DFT results

PBEsol predicts that WTeMoO9 (space group P3m1) (remark: doubtful: it includes the strain energy of another functional's geometry) has a formation enthalpy of -1.48 eV/atom.
Measurements on NaMnAs (P4/nmm) find a volume of 20.87 Å³/atom (diffraction). PBE predicts that NaMnAs (space group P4/nmm, No. 129) has a volume per atom of 20.0 Å³/atom.
PBE predicts that HfNb4N5 (space group I4/mmm, No. 139) (-0.75% [001] uniaxial strain) has a unit-cell parameter a of 3.126 angstrom, a cell length c of 22.44 angstrom, a density ρ of 9.389 g/cm3, a ⟨dNN⟩ of 2.198 angstrom, a shortest Nb–neighbor distance in the first coordination shell of 2.194 angstrom and a distance from Nb to its farthest first-shell neighbor of 2.390 angstrom.
r2SCAN predicts that Fe2PtNi (space group P4/mmm, No. 123) has a net magnetization of 1.80 μB per atom.
LDA predicts that NiCu3Al4 (space group P4/mmm, No. 123) (remark: doubtful: it includes the strain energy of another functional's geometry) has a formation enthalpy of -0.32 eV/atom.
MACE-MPA-0 (machine-learned potential) predicts that a free-standing 2D crystal of In2GaSe3 (uniaxial strain εxx = -0.5%, x ∥ shortest lattice vector) has a strain energy per atom of 0.146 meV atom⁻¹ and a 2D uniaxial stress σ (positive in tension) of -0.269 N/m.
r2SCAN gives GaAlSb2 (space group P3m1) a volume per atom of 29.1 Å³/atom.
LDA gives WAl (space group Cmmm, No. 65) a volume per atom of 14.8 Å³/atom.
MS2 predicts that Ga3N2Sb (space group P3m1) (remark: doubtful: the k-mesh, or the interpolation on it, may be too coarse) has an electronic density of states near the Fermi level (within about 0.2 eV) of 0.182 states/eV per atom.
r2SCAN predicts that RuWN2 (space group R-3m, No. 166) (in the unit cell of TiWN2) has an electronic density of states near the Fermi level (within about 0.2 eV) of 0.934 states/eV per atom and an average band velocity magnitude at EF of 3.187 10⁵ m/s.
rSCAN predicts that VCl3 (space group R-3, No. 148) has a highest spin moment of any atom of 1.765 Bohr magnetons.
rev-vdW-DF2 predicts that 2H-WTe2 (under biaxial strain of +2.4% in the (0001) plane) has a half-trace of the in-plane stress tensor (compression negative) of 3.400 GPa.
PBE gives LaAu3GeAl (space group P2/m) an electronic density of states near the Fermi level (within about 0.2 eV) of 0.400 states/eV per atom.
MACE-MPA-0 (machine-learned potential) gives PbHgTe2 (space group P-4m2, No. 115) a lowest optical phonon frequency at Γ (imaginary shown as negative) of 22.80 cm⁻¹.
rev-vdW-DF2 predicts that GaAlAsSb (space group Pmm2, No. 25) has a volume per atom of 26.8 Å³/atom.
LDA predicts that ScNi3 (space group Pm-3m) has a net magnetization of 0.00 μB per atom.
PBEsol predicts that CdSnO3 (space group C2/m, No. 12) (under biaxial strain of +0.8% in the (100) plane) has a strain energy per atom of 0.625 meV atom⁻¹ and a half-trace of the in-plane stress tensor (compression negative) of 1.138 GPa.
PBEsol gives HfCoNi2Si4 (space group Pm, No. 6) (-1% [100] uniaxial strain) a distance from Co to its farthest first-shell neighbor of 2.488 angstrom and a mean ε_trans of 0.395 %.
SevenNet-0+D3(BJ) (machine-learned potential) gives PbSrZr2O6 (space group Amm2) a lowest optical phonon frequency at Γ (imaginary shown as negative) of -54.15 cm⁻¹.
PBE+U gives Na10EuCd12 (space group I-43m, No. 217) a volume per atom of 31.2 Å³/atom.
PBEsol predicts that La2NiSiS6 (space group P4/mmm, No. 123) has a volume per atom of 18.5 Å³/atom.
PBE+D3(BJ) predicts that Al2NP (space group R3m, No. 160) (under biaxial strain of +2% in the (0001) plane) has a strain energy per atom of 8.591 meV atom⁻¹ and a half-trace of the in-plane stress tensor (compression negative) of 4.524 GPa.
r2SCAN+rVV10 predicts that 1T'-MoTe2 (under biaxial strain of +3% in the (001) plane) has an electronic density of states near the Fermi level (within about 0.4 eV) of 0.359 states/eV per atom, a strain energy per atom of 18.30 meV atom⁻¹ and a half-trace of the in-plane stress tensor (compression negative) of 3.823 GPa.
PET-OMat-S (machine-learned potential) predicts that In3AuSn (space group Cm, No. 8) (remark: doubtful) has a bulk modulus K of 36 GPa.